Formula, Space group, System, Method, Remark, Result, experiment
Ge2Si, I41/amd, -, r2SCAN, -, V/N 21.8 Å3/atom, -
BaNb5O8, P4/m, "neutral missing Nb atom (v_{Nb}) (5-fold site), supercell size: 28 atoms, reference: pure elements", PBEsol, -, defect formation energy 3.65 eV, -
HfTa2Al2, P4/mbm, "(101) surface, 10.8 Å film", HSE06, -, theoretical band gap E_g 0.00 eV, -
MgYAu2, P4/mmm, "(110) surface plane, 9.6 Å thick film", PBEsol, -, work function Φ 3.53 eV, -
Rb2IrO2F4, C2/m, "(110) surface plane, 15.5 Å thick film", PBEsol, -, work function Φ 4.04 eV, -
Zr3Al2O, P4132, "(001) surface plane, 3.7 Å thick film", r²SCAN+rVV10, -, E_surf 2.18 J m⁻², -
RhNi3, Pm-3m, "(111) surface plane, 6.2 Å thick film", rVV10, -, total magnetic moment per atom 0.81 μ_B/atom, -
Ba2SrAu6, P6/mmm, -, r2SCAN, -, enthalpy of formation -0.80 eV atom⁻¹, -
Hf3TiS6Se2, Cm, "sheet, 1 layer", LDA, -, ionization energy 6.05 eV, -
SnGe6Si, I-4, "Pb dopant on a Ge site (Pb_{Ge}) (site 2 of 3), site fraction 1/24", SevenNet-l3i5 (machine-learned potential), -, substitutional energy 0.94 eV, -
Bi2S3, R-3c, "(0001) surface plane, 9.3 Å thick film", SevenNet-l3i5 (machine-learned potential), -, E_surf 0.29 J m⁻², -
SnGeTe3, -, sheet, r2SCAN, -, lattice parameter a 7.183 Å; vertical distance between the top and bottom atoms 3.982 Å, -
Hf3Pd5, P4/mmm, "(110) surface plane, 12.0 Å thick film", HSE06, -, theoretical band gap E_g 0.00 eV, -
CaPd2Au4, I4/mmm, "(101) surface plane, 4.2 Å thick film", PBEsol, -, E_surf 1.35 J m⁻², -
CsRb3Na2As2, P3m1, -, PBEsol, -, V/N 36.0 Å3/atom, -
ScCr2Te4, C2/m, "(010) surface, 9.9 Å film", HSE12s, -, work function Φ 5.01 eV, -
RbCdInBr6, P312, -, WC, doubtful: it includes the strain energy of another functional's geometry, enthalpy of formation -1.18 eV atom⁻¹, -
NiCu2Sn4, C2/m, "(010) surface plane, 10.3 Å thick film", BEEF-vdW, -, work function Φ 4.54 eV, -
VCl3, P-31m, "two-dimensional structure, number of layers: 2", LDA, -, work function Φ 5.97 eV, -
Mg5La2Y, I4/mmm, "(110) surface plane, 5.2 Å thick film", HSE06, doubtful: it includes the strain energy of another functional's geometry, E_surf 0.81 J m⁻², -
Ca2MnO4, Pbam, -, HSE06, -, lattice parameter a 5.663 Å; b-axis lattice constant 9.337 Å; cell parameter along the c axis 3.093 Å; density 4.043 g/cc; average nearest-neighbour interatomic distance 2.019 Å; shortest interatomic distance 1.861 Å, "Ca2MnO4 (K2NiF4 type, I4/mmm): density 4.067 g/cm³ (powder, 298 K, from measured lattice constants, X-ray density)"
NiAgAl2, P4/mmm, -, LDA, -, density of states N(E) averaged over approximately E_F ± 0.4 eV 0.272 states/eV per atom, -
ZrSnS2Te2, Pm, "sheet, 3 layers", SOGGA, doubtful, work function Φ 5.46 eV, -
Ti4W, P21/m, "(001) surface plane, 13.8 Å thick film", r2SCAN, -, work function Φ 3.30 eV, -
HfCrSi, Pnma, -, vdW-DF2, doubtful: it includes the strain energy of another functional's geometry, enthalpy of formation -0.35 eV atom⁻¹, -
MoCr2, P63/mmc, "neutral missing Cr atom (v_{Cr}) (12-fold site), 36-atom host supercell, Cr-rich regime", PBEsol, -, defect formation energy 2.03 eV, -
Ta3W, R-3m, "(0001) surface, 4.7 Å film", HSE06, -, work function Φ 3.60 eV, -
Ru2NiAl2, I4mm, -, HSE06, doubtful: it includes the strain energy of another functional's geometry, enthalpy of formation -0.50 eV atom⁻¹, -
RbMg4Sb3, R-3m, "Bi dopant on a Mg site (Bi_{Mg}) (4-fold site), site fraction 1/16", LDA, doubtful: it includes the strain energy of another functional's geometry, substitutional energy 1.96 eV, -
TeSe, P212121, "(010) surface plane, 16.4 Å thick film", PBEsol, -, E_surf 0.20 J m⁻², -
D019 MoIr3, -, "Be dopant on an Ir site (Be_{Ir}), site fraction 1/18", PET-OMAD-S (machine-learned potential), -, substitutional energy 0.61 eV, -
TiFeCoSn, F-43m, -, PBEsol, -, lattice parameter a 5.985 Å, "a = 6.069 Å (polycrystal, 295 K, powder XRD)"